Simulation summary

PBEsol gives EuNi4Sb2 (space group I4/mcm) an energy of formation of -0.4 eV per atom.
PET-MAD-S 1.6 (machine-learned potential) gives RuGe2 (space group I4/mcm, No. 140) an elastic constant C44 of 68.14 GPa, a highest zone-centre vibration of the computed cell of 263.7 cm⁻¹, a Poisson's ratio (Hill average) of 0.295, a longitudinal speed of sound in a polycrystal of 4.954 km/s, a transverse speed of sound in a polycrystal of 2.674 km/s and an elastic Debye temperature of 356.7 K.
PBEsol predicts that Hf4Mo3 (space group R-3m) has an elastic constant C33 of 164.3 GPa, an elastic constant C44 of 47.94 GPa, a Poisson's ratio (Hill average) of 0.399, a longitudinal speed of sound in a polycrystal of 3.867 km/s, a transverse speed of sound in a polycrystal of 1.585 km/s and an elastic Debye temperature of 203.1 K.
r2SCAN+rVV10 gives ReTe2 (rhenium ditelluride) (space group P63/mmc, No. 194) a lattice constant a of 3.687 Å, a lattice constant c of 13.46 Å, a density of 9.250 g/cm³ and a mean distance to the nearest neighbour of 2.691 Å. Experimentally, ReTe2 (orthorhombic, Pbca) has a density of 9.712 g/cm³ (calculated from lattice constants).
r²SCAN gives CoNiCu4Al4 (space group Cm, No. 8) (uniaxially strained by +1% along [001]) a volume of 13 Å³ per atom.
TASK predicts that Ba3Be3As2PH3 (space group R3, No. 146) ((10-10)-plane biaxial strain: +1.6%) has a calculated band gap of 2.4 eV.
r²SCAN gives CsCoS2 (space group Immm, No. 71) ((100)-plane biaxial strain: -0.75%) a density of states within about 0.2 eV of the Fermi level of 0.406 states/eV per atom, a spin polarisation near the Fermi level of 57.26 %, a largest spin moment on one atom of 2.460 μB, an energy relative to the unstrained cell of 0.297 meV/atom and a mean in-plane stress, positive in tension of -0.216 GPa.
TASK gives IrCoGa2 (space group P4/mmm, No. 123) a net moment of 0.2 μB per atom.
r2SCAN+D3(BJ) gives O (oxygen) (space group Cmcm, No. 63) (starting from the Cmcm structure) a volume of 12 Å³ per atom.
OFR2 gives TaB2 (tantalum diboride) (space group R-3m, No. 166) (remark: doubtful: it includes the strain energy of another functional's geometry) an energy of formation of -0.7 eV per atom. As measured, TaB2 (P6/mmm) has a formation enthalpy of -209.3 kJ/mol (298 K).
PBEsol gives Rb2NaP (space group P63/mmc) (remark: doubtful) a hole mass (harmonic mean over directions) of 1.050 m_e.
PET-OMat-S (machine-learned potential) gives MgC2 (magnesium acetylide) (space group P42/mnm, No. 136) ((100)-plane biaxial strain: +3%) an energy relative to the unstrained cell of 4.114 meV/atom and a mean in-plane stress, positive in tension of 1.615 GPa.
HSE06 gives CuGaC4N4 (space group P-43m, No. 215) a density of 1.951 g/cm³, a mean distance to the nearest neighbour of 1.316 Å, a lattice constant a of 5.867 Å and a mean distance from the Ga site to its 4 nearest neighbours of 1.957 Å. Experiment gives it a = 5.729 Å (X-ray powder diffraction).
vdW-DF2 gives InMn2Rh3 (space group P4/mmm) a density of states within about 0.2 eV of the Fermi level of 0.716 states/eV per atom, a spin polarisation near the Fermi level of 61.85 % and a largest spin moment on one atom of 3.671 μB.
PET-MAD-S 1.6 (machine-learned potential) gives La2TiZnAs2O2 (space group P-4m2, No. 115) (uniaxially strained by +0.75% along [100]) a volume of 19 Å³ per atom.
PBEsol predicts that Pt6Ni5Si (space group Cmmm, No. 65) has a net moment of 0.3 μB per atom.